Simulation summary

Crystal & Symmetry & System & Method & Result & experimental value \\
\hline
Sr2Ga3 & #15 & - & DFT (PBEsol) & density of states within about 0.4 eV of the Fermi level 0.615 states/eV per atom & - \\
scandium monotelluride & #194 & W-on-Sc substitution, W doping level: 6.25% & DFT-LDA & density of states within about 0.4 eV of the Fermi level 0.761 states/eV per atom & - \\
MgRuO4 & Pnc2 & - & r²SCAN+D3(BJ)-ATM & density of states within about 0.4 eV of the Fermi level 0.621 states/eV per atom & - \\
Rh2PtCuAl8 & #21 & Pd-on-Cu substitution, 1 out of 4 & DFT-LDA & density of states within about 0.4 eV of the Fermi level 0.410 states/eV per atom & - \\
TiSn3S7Te & #156 & Se-on-S substitution (site 2 of 7), 1 out of 21 & DFT (PBEsol) & density of states within about 0.4 eV of the Fermi level 0.306 states/eV per atom & - \\
Y8GeTe3Se3 & #166 & I-on-Te substitution, 1 out of 6 & DFT-LDA & density of states within about 0.4 eV of the Fermi level 0.474 states/eV per atom & - \\
Ta3W & #166 & neutral Ta on the W site, 32-atom supercell & hybrid DFT (HSE06) & density of states within about 0.4 eV of the Fermi level 0.856 states/eV per atom & - \\
Fe5Sn & #164 & neutral Fe-site vacancy (next to 11 Fe and 3 Sn), 36-atom supercell & HSEsol & density of states within about 0.4 eV of the Fermi level 0.304 states/eV per atom; spin polarisation near the Fermi level -24.06 %; net spin moment of the cell 80.51 μB; largest spin moment on one atom 3.162 μB & - \\
In5N3P2 & #8 & - & hybrid DFT (HSE06) & density of states within about 0.4 eV of the Fermi level 0.057 states/eV per atom & - \\
RbMn5S8 & #12 & - & DFT (r2SCAN) & density of states within about 0.4 eV of the Fermi level 0.530 states/eV per atom; spin polarisation near the Fermi level 4.41 %; largest spin moment on one atom 3.308 μB & - \\
TiAg3Zn12 & #123 & - & MS0 & density of states within about 0.4 eV of the Fermi level 0.314 states/eV per atom & - \\
Ca2La3Sn3 & #193 & neutral La-site vacancy, 32-atom supercell & HISS & density of states within about 0.4 eV of the Fermi level 0.271 states/eV per atom & - \\
Ba2GeBi5 & #107 & - & optB88-vdW & density of states within about 0.4 eV of the Fermi level 0.522 states/eV per atom & - \\
MgCu2SnTe4 & #111 & neutral Te on the Sn site, 32-atom supercell & hybrid DFT (HSE06) & density of states within about 0.4 eV of the Fermi level 0.067 states/eV per atom & - \\
ordered Sr0.5Ca0.5Pt4B & #162 & neutral Pt on the B site, 36-atom supercell & DFT (r2SCAN) & density of states within about 0.4 eV of the Fermi level 0.491 states/eV per atom & - \\
Ga3Al2N3As2 & R3m & - & rev-vdW-DF2 & density of states within about 0.4 eV of the Fermi level 0.128 states/eV per atom & - \\
SrAuAl4Ge2 & #166 & neutral Au on the Ge site, 32-atom supercell & BLYP & density of states within about 0.4 eV of the Fermi level 0.242 states/eV per atom & - \\
Sc5Co2Ag & #69 & neutral Ag on the Co site, 32-atom supercell & DFT (r2SCAN) & density of states within about 0.4 eV of the Fermi level 0.969 states/eV per atom & - \\
Zr2GaSb3 & P-4m2 & Sn substituting for Ga, 1 in 4 & r²SCAN+SOC & density of states within about 0.4 eV of the Fermi level 0.344 states/eV per atom & - \\
WV2O6 & #136 & - & LAK & density of states within about 0.4 eV of the Fermi level 0.246 states/eV per atom; spin polarisation near the Fermi level 99.49 %; largest spin moment on one atom 1.806 μB & ordered moment 0.9 μB (for V, neutron powder diffraction) \\
Y3Ir & #62 & - & hybrid DFT (HSE06) & density of states within about 0.4 eV of the Fermi level 0.780 states/eV per atom & - \\
Nb3Mo2 & #139 & - & r²SCAN-L & density of states within about 0.4 eV of the Fermi level 0.852 states/eV per atom & - \\
HfTa4C4 & #87 & - & DFT (r2SCAN) & density of states within about 0.4 eV of the Fermi level 0.372 states/eV per atom & - \\
HfNi2B2 & #139 & Zr-on-Hf substitution, 1 out of 5 & hybrid DFT (HSE06) & density of states within about 0.4 eV of the Fermi level 0.358 states/eV per atom & - \\